Calculated properties

At the GGA-PBEsol level, AgCu₂Al₃O₆ (C2/m) shows a volume per atom of 10.3 Å^3/atom.
According to AM05, perovskite CdSnO₃ has a volume per atom of 12.2 Å^3/atom.
According to MS2, Li₃Hg (Fm3̄m) has a volume per atom of 17.0 Å^3/atom. In the lab, it shows a volume of 17.65 Å³/atom (diffraction).
According to WC, PtSTe (F-43m) has a volume per atom of 24.6 Å^3/atom.
At the DFT-LDA level, Pb₃Sn₃S₅Se (Cm) ((001) in-plane biaxial strain of -1.5%) shows a volume per atom of 23.9 Å^3/atom.
At the PBE+D3(BJ) level, In₄TeSe₂S (P3m1) shows a volume per atom of 30.0 Å^3/atom.
At the DFT-LDA level, pyrite-type MgTe₂ ((111) in-plane biaxial strain of -1.5%) shows a volume per atom of 27.4 Å^3/atom. As measured, unstrained MgTe2 (Pa-3) has a volume of 28.89 Å³/atom (diffraction).
According to PET-OMAD-S (machine-learned potential), HfTi₃N₄ (C2/m) has a volume per atom of 9.9 Å^3/atom.